Calculated properties

Task: estimate the DFT-PBE result for CoCrSi2 [P21].
Answer: D(E) averaged from about 0.2 eV below to about 0.2 eV above EF 0.734 states/eV per atom, electron spin polarization in an energy window around EF -16.42 % and largest local magnetic moment (spin contribution) 0.443 μB

Task: estimate the DFT (LDA) result for Zr2S2SeTe [Pm] (remark: doubtful).
Answer: D(E) averaged from about 0.2 eV below to about 0.2 eV above EF 0.139 states/eV per atom

Task: estimate the DFT-PBE result for the (110) AlSb surface (8.7-Å-thick slab).
Answer: EA 4.16 eV
As measured, it has an electron affinity of 3.6 eV ((110) face, photoelectric threshold minus the band gap).

Q: What does DFT-PBEsol give for SiC3 [R3m]?
A: The calculated minimum direct band gap is 2.952 eV.

Q: What does DFT (r2SCAN) give for the neutral Sn self-interstitial in TaSnS4 [P2/m] (24-atom supercell, referenced to the pure elements) (remark: doubtful: it includes the strain energy of another functional's geometry)?
A: The E_f is 1.17 eV.

Task: estimate the DFT (r2SCAN) result for Se incorporated on the N sublattice (site 6 of 8) in ordered Sn0.5Si2.5N4 [Pm] (site fraction 1/16).
Answer: net magnetic moment of the simulation cell (spin only) 0.999 μB and largest local magnetic moment (spin contribution) 0.289 μB

Task: estimate the AM05 result for the (10-10) surface of Al6As5P [P31m] (12.0 Å film) (remark: doubtful: it includes the strain energy of another functional's geometry).
Answer: surface energy 0.66 J/m^2

Task: estimate the RPBE result for the (010) ordered NbAs0.5P0.5 surface [Imm2] (5.1-Å-thick slab).
Answer: workfunction 4.29 eV

Q: What does optB86b-vdW give for an ultrathin sheet of ordered GeSe0.75S0.25?
A: The EA is 3.42 eV.

Q: What does SevenNet-0 (machine-learned potential) give for Sr2TiNbO6 [Fm-3m]?
A: The K0 is 161 GPa.

Q: What does DFT (r2SCAN) give for Ge2SiN4 [R3m]?
A: The calculated E_gap is 2.48 eV.

Q: What does DFT-PBEsol give for the (110) CuAl7 surface [Pmmm] (9.1-Å-thick slab)?
A: The surface energy is 0.97 J/m^2.

Task: estimate the DFT (r2SCAN) result for a neutral Au-site vacancy (6-fold site) in SrAu5 [P6/mmm] (supercell size: 36 atoms, chemical potential limit: Au-rich) (remark: doubtful: it includes the strain energy of another functional's geometry).
Answer: E_f 0.33 eV

Task: estimate the RPBE result for In2Sc2GaAlN6 [Cm] (remark: doubtful: it includes the strain energy of another functional's geometry).
Answer: ΔEf -0.61 eV per atom

Q: What does DFT-PBE give for CdCuSeSO8 [Cm]?
A: The density is 4.300 g/cm3, the average nearest-neighbor distance is 1.668 Å, the a is 8.182 Å, the b-axis length is 5.540 Å, the lattice parameter c is 7.084 Å and the interaxial angle β in the conventional cell is 93.54 deg.

Task: estimate the HSE06@PBE result for the (010) surface of Ga2Te3 [Cc] (12.9 Å film).
Answer: calculated E_gap 1.18 eV
Measurements on bulk Ga2Te3 (defect zincblende, F-43m) find a band gap of 1.35 eV.

Task: estimate the DFT-PBE result for Sr substituting for Ba (site 2 of 2) in Ba3Zr2HfO9 [P-3m1] (1 in 6).
Answer: substitution energy E_sub 0.23 eV

Task: estimate the DFT (r2SCAN) result for a neutral S-on-P antisite in KLi2PS4 [I-42m] (32-atom cell).
Answer: average outward movement of the atoms coordinating the defect site 0.095 Å and maximum atomic displacement in the host lattice 0.095 Å

Task: estimate the DFT-PBE result for the (11-20) ordered Cd0.5Zn0.5Se surface [R3m] (16.8-Å-thick slab).
Answer: average nearest-neighbor distance 2.510 Å, geometric slab thickness excluding atomic radii 15.46 Å and smallest interatomic separation 2.422 Å

Q: What does DFT-PBE give for the (11-20) ordered CdS0.5Se0.5 surface [R3m] (8.6-Å-thick slab)?
A: The EA is 4.36 eV.

Task: estimate the DFT-PBE result for ordered NiGe0.5Si0.5 [Pmm2].
Answer: wavenumber of the lowest-lying optical phonon at the Brillouin zone centre (negative if imaginary) 136.9 cm-1

Q: What does PET-OMAD-S (machine-learned potential) give for Ag4Cu4Zn3Cd [Pmm2] (remark: doubtful: the cell and its end members may not have kept one structure)?
A: The excess enthalpy over a mechanical mixture of Imma AgCuCd and Imma AgCuZn is 0.798 meV/atom.

Task: estimate the DFT-PBEsol result for the (010) ReSb4 surface [P-1] (12.9-Å-thick slab).
Answer: D(E) averaged from about 0.2 eV below to about 0.2 eV above EF 0.509 states/eV per atom

Q: What does DFT-PBE give for K2TaNbO6 [P4/mmm]?
A: The calculated width of the largest electronic gap close to EF is 1.627 eV and the calculated E_LUMO − E_HOMO is 1.627 eV.
When KTa0.5Nb0.5O3 (alloy) is measured, the band gap is 3.6 eV.